| Formula | Space group | Case | Theory | Remark | Result | experiment |
|---|---|---|---|---|---|---|
| Zn₄SSeTe₂ | I-42m | - | PET-MAD-S 1.6 (machine-learned potential) | - | volume per atom 25 Å^3/atom | - |
| KCaAs | P4/nmm | (100) surface, 10.1 Å film | r²SCAN+D3(BJ) | doubtful: it includes the strain energy of another functional's geometry | surface energy per unit area 0.6 J m-2 | - |
| Ti4ZnN2 | Cmcm | neutral O interstitial, 42-atom cell, from the pure elements | SevenNet-0 (machine-learned potential) | - | formation energy -3.0 eV | - |
| La₃Co | Pnma | (001) surface plane, 13.0 Å thin film | r²SCAN+rVV10 | - | surface energy per unit area 1.0 J m-2 | - |
| MgHgTe₂ | Pmn2₁ | - | PBEsol | - | electron effective mass 0.07 m₀ | - |
| Ga₆AlSb₇ | P1 | neutral missing gallium atom (VGa) (site 3 of 6), supercell size: 28 atoms | HSE06 | - | calculated maximum bandgap in the neighbourhood of the Fermi energy 0.637 eV; calculated E_gap (HOMO-LUMO) 0.000 eV | - |
| Mg₈Ga | I4/mmm | (001) surface plane, 4.4 Å thin film | r2SCAN | - | WF 3.5 eV | - |
| AuCuIn2Te4 | I-4 | Cd substituting for In (site 1 of 2), 25% Cd | HSE06 | - | calculated maximum bandgap in the neighbourhood of the Fermi energy 0.560 eV; calculated E_gap (HOMO-LUMO) 0.000 eV | - |
| Sc₂BiSbTe₆ | Cm | neutral interstitial scandium (Scᵢ), supercell size: 30 atoms | r²SCAN+D3(BJ) | doubtful: the moment doesn't fit the electron count, so bands are partly filled on this k-mesh | net spin magnetisation per cell 2.554 μ_B; max. atomic spin moment ms 0.313 μ_B | - |
| 4H-PbI₂ | - | - | rSCAN | - | calculated maximum bandgap in the neighbourhood of the Fermi energy 2.608 eV; calculated E_gap (HOMO-LUMO) 2.608 eV | PbI2 (P63mc): band gap 2.54 eV (nanostructure, 6 nm, 4 K, band-edge exciton photoluminescence peak wavelength) |
| LaCoPdSb₂ | P4/nmm | (110) surface plane, 9.0 Å thin film | r²SCAN+rVV10 | - | DOS within ~0.2 eV of EF 0.626 states/eV per atom | - |
| In₂AsSb | P4/nmm | (100) surface plane, 5.7 Å thin film | HISS | doubtful | DOS within ~0.2 eV of EF 0.333 states/eV per atom | - |
| HfNbCrN3 | C2/m | - | MACE-MPA-0 (machine-learned potential) | not the ground state | volume per atom 11 Å^3/atom | - |
| Ga₂S₃ | I4₁md | substitutional germanium on the gallium site (GeGa), 25% Ge doping | HSE06 | - | calculated maximum bandgap in the neighbourhood of the Fermi energy 1.347 eV; calculated E_gap (HOMO-LUMO) 0.000 eV | undoped Ga2S3 (Cc): band gap 2.8 eV |
| Hf₂S | P6₃/mmc | (11-20) surface plane, 10.0 Å thin film | PET-OMat-S (machine-learned potential) | - | surface energy per unit area 1.7 J m-2 | - |
| CeSi | Pnma | - | r²SCAN+SOC | - | calculated band gap 0.0 eV | band gap 0 eV (FeB type, a metal, no gap) |
| RbNbS₃ | Cmc2₁ | (110) surface plane, 12.2 Å thin film | PBEsol | - | mean nearest-neighbour distance 2.514 Å; film thickness (nucleus to nucleus) 9.836 Å; smallest interatomic separation 2.257 Å | - |
| BeBr₂ | Ibam | - | rev-vdW-DF2 | - | calculated maximum bandgap in the neighbourhood of the Fermi energy 5.124 eV; calculated E_gap (HOMO-LUMO) 5.124 eV | - |
| ZrTi₃V₂C₆ | C2/m | - | HSE06 | - | calculated band gap 0.0 eV | - |
| CrIr₃ | Pm-3m | substitutional arsenic on the chromium site (AsCr), sublattice concentration 1/8 | PBEsol | - | cell length a 3.786 Å; average distance from the impurity site to the 12 nearest atoms 2.729 Å; volume change per atom 0.705 % | - |
| CaIrSn | P4/nmm | (100) surface plane, 11.0 Å thin film | PBEsol | - | surface energy per unit area 1.0 J m-2 | - |
| Mg3Zn3S4Se2 | Cm | neutral Mg-on-Se antisite (next to 1 Mg and 3 Zn), 36-atom cell, from the pure elements | PET-OMat-S (machine-learned potential) | - | formation energy 4.2 eV | - |
| Hf₂AlN MAX phase | - | neutral antisite nitrogen on the aluminum sublattice (NAl), relative to the pure elements, supercell of 32 atoms | r2SCAN | - | formation energy 1.2 eV | - |
| VW | - | film with its surfaces parallel to the (100) planes, t ≈ 8 Å, outermost V atoms replaced with Ta | r2SCAN | - | calculated band gap 0.0 eV | - |
| YZr₄Ru₅ | P4/mmm | (110) surface plane, 9.2 Å thin film | HSE06 | - | calculated band gap 0.0 eV | - |
| LuIrSn | P-62m | (10-10) surface plane, 6.4 Å thin film | r2SCAN | - | surface energy per unit area 1.6 J m-2 | - |
| InMoO₄F | C2/m | substitutional phosphorus on the oxygen site (PO) (site 3 of 3), sublattice concentration 1/16 | r²SCAN+rVV10 | - | net spin magnetisation per cell 1 μ_B; max. atomic spin moment ms 0.445 μ_B | - |
| Sr₂PdAg | P2₁/m | neutral missing palladium atom (VPd), relative to the pure elements, supercell of 32 atoms | HSE06 | doubtful: it includes the strain energy of another functional's geometry | formation energy 1.5 eV | - |
| NiIn₂SnO₆ | R3 | neutral interstitial indium (Inᵢ), supercell size: 40 atoms | BEEF-vdW | doubtful: the moment doesn't fit the electron count, so bands are partly filled on this k-mesh | net spin magnetisation per cell 5.195 μ_B; max. atomic spin moment ms 1.488 μ_B | - |
| Cu₂Sn₃ | R-3c | (0001) surface plane, 7.9 Å thin film | PBEsol | - | WF 4.1 eV | - |
| SrLaCuSe3 | P-1 | neutral Cu-on-Se antisite (3-fold site), 36-atom cell, from the pure elements | MACE-MPA-0 (machine-learned potential) | - | formation energy 3.4 eV | - |
| BaPdCuSb₂ | P4/nmm | (100) surface plane, 9.3 Å thin film | PBEsol | - | DOS within ~0.2 eV of EF 0.431 states/eV per atom | - |